DFT results

DFT (r2SCAN) predicts that rhombohedral Zr$_{6}$CSb [R-3, rhombohedral] has an electronic density of states near the Fermi level (within about 0.2 eV) of 0.520 states/eV per atom, an arithmetic mean of the Voigt and Reuss shear moduli of 56.03 GPa, an E$_{VRH}$ of 144.0 GPa, a stiffness matrix element C11 of 188.9 GPa, a stiffness matrix element C12 of 66.77 GPa and a stiffness matrix element C13 of 74.27 GPa.

MACE-MPA-0 (machine-learned potential) predicts that Nb4B2PtSe [P-6m2] has an arithmetic mean of the Voigt and Reuss shear moduli of 60.84 GPa, an E$_{VRH}$ of 159.1 GPa, a stiffness matrix element C11 of 205.8 GPa, a stiffness matrix element C12 of 69.92 GPa, a stiffness matrix element C13 of 116.8 GPa and a stiffness matrix element C33 of 247.8 GPa.

DFT (PBEsol) gives cubic Au$_{3}$Cu [Pm-3m, cubic] (ε$_{biax}$ = -2% in the (111) plane) (remark: doubtful) an electronic density of states near the Fermi level (within about 0.2 eV) of 0.292 states/eV per atom, an average electron speed at the Fermi level of 8.754 10⁵ m/s and an E(ε) − E(0) of 7.861 meV atom⁻¹.

hybrid DFT (HSE06) gives Mg2PbZn2Te5 [I-4m2] a calculated smallest direct gap of 2.173 eV.

HSE06+D3(BJ) gives triclinic C$_{4}$H$_{12}$F$_{4}$O$_{2}$Se$_{2}$Sn$_{2}$ [P-1, triclinic] (under 2 GPa) a calculated bandgap of 4.64 eV.

DFT (PBEsol) gives SrCu2GeSe4 [I-42m] a bulk modulus B of 49 GPa.

rVV10 gives tetragonal Bi$_{2}$OS$_{2}$ [P4/nmm, tetragonal] a V/N of 22.8 Å³ per atom.

DFT (LDA) gives tetragonal YIr$_{2}$P$_{2}$ [P4/nmm, tetragonal] an electronic density of states near the Fermi level (within about 0.2 eV) of 0.348 states/eV per atom.

vdW-DF-cx predicts that cubic Hf$_{3}$N$_{4}$ [I-43d, cubic] (+2.4% axial strain along [111] at fixed cross-section) has a calculated smallest direct gap of 0.933 eV. As measured, unstrained Hf3N4 (I-43d) has a band gap of 2.05 eV (soft X-ray absorption and emission spectroscopy).

r2SCAN+D3(BJ) gives monoclinic C$_{28}$H$_{22}$O$_{2}$S$_{4}$ [P2$_{1}$/c, monoclinic] (under 3 GPa) a V/N of 9.1 Å³ per atom. As measured, C28H22O2S4 (P21/c) at ambient pressure has a volume of 10.96 Å³/atom (173 K, diffraction).

PET-MAD-S 1.6+D3(BJ) (machine-learned potential) predicts that monoclinic C$_{2}$H$_{6}$O$_{6}$ [P2$_{1}$/c, monoclinic] (remark: without LO-TO splitting) has a top zone-centre optical mode of 3158 cm^-1. Experimentally, it has a highest zone-centre phonon of 3498 cm⁻¹ (295 K, polarized infrared reflectance).

DFT (r2SCAN) gives cubic NbO [Pm-3m, cubic] (+1.5% axial strain along [111] at fixed cross-section) an electronic density of states near the Fermi level (within about 0.2 eV) of 0.340 states/eV per atom, an E(ε) − E(0) of 3.340 meV atom⁻¹ and a uniaxial normal stress (compression negative) of 6.073 GPa.

HSE06+D3(BJ) predicts that CuInSb [I4mm] has an electronic density of states near the Fermi level (within about 0.2 eV) of 0.320 states/eV per atom and an average electron speed at the Fermi level of 12.07 10⁵ m/s.

PBEsol+DMFT gives cubic MnCo [Pm-3m, cubic] a maximum dynamically screened moment of a d shell in the paramagnetic state of 3.127 μB and a largest instantaneous d-shell moment m$_{inst}$ of 3.385 μB.

mBJ gives monoclinic C$_{13}$H$_{10}$N$_{4}$S$_{5}$ [C2, monoclinic] (under 1 GPa) a calculated bandgap of 0.70 eV.

DFT (r2SCAN) predicts that tetragonal Sn$_{3}$Hg$_{3}$Se$_{5}$Te [P4mm, tetragonal] has a mass density of 7.757 g cm⁻³, a mean nearest-neighbour distance of 2.874 Å, a lattice parameter along the a axis of 4.181 Å, a lattice parameter c of 18.13 Å and an average of the 6 shortest interatomic distances from the Hg site of 2.981 Å.

hybrid DFT (HSE06) predicts that triclinic V$_{2}$WO$_{8}$ [P1, triclinic] (Cm-ordered, unlike-pair fraction 50%) (remark: doubtful: it includes the strain energy of another functional's geometry) has a configurational energy relative to the ordered Cm structure containing 20% unlike pairs of 30.87 meV atom⁻¹.

hybrid DFT (HSE06) gives rhombohedral ordered Si$_{0.375}$Ge$_{0.625}$ [R3m, rhombohedral] a V/N of 21.7 Å³ per atom.

hybrid DFT (HSE06) predicts that tetragonal ordered NiNbSi$_{1.5}$Ge$_{0.5}$ [P4mm, tetragonal] (remark: without LO-TO splitting) has a top zone-centre optical mode of 383 cm^-1.

DFT (PBEsol) gives In4GaScN6 [P3] a hole effective mass (harmonic mean over directions) of 0.453 m_e.

OFR2 predicts that monoclinic AuSn$_{4}$InSb$_{4}$ [P2, monoclinic] has a calculated bandgap of 0.00 eV.

DFT (PBEsol) predicts that rhombohedral SrCdSSe [R3m, rhombohedral] has a static relative permittivity of 18.6.

MACE-MPA-0 (machine-learned potential) predicts that ZrCoNi6 [P4/mmm] has a bulk modulus B of 188 GPa.

hybrid DFT (HSE06) gives monoclinic Cs$_{2}$PbZn$_{2}$S$_{4}$ [C2/m, monoclinic] (ε$_{biax}$ = -0.8% in the (001) plane) a calculated bandgap of 2.39 eV.